Task: estimate the DFT (r2SCAN) result for UFeNi (Imma).
Answer: volume per atom 14.6 Å3/atom

Task: estimate the DFT (r2SCAN) result for CaB2O4 (Pna21).
Answer: volume per atom 8.9 Å3/atom
Experimentally, CaB2O4 (Pccn) has a volume of 10.35 Å³/atom (diffraction).

Q: What does DFT (PBE) give for Rb3CrO4 (P2_1/m)?
A: The volume per atom is 21.1 Å3/atom.

Task: estimate the HSEsol result for InSnCl3 (Pna2_1).
Answer: volume per atom 32.1 Å3/atom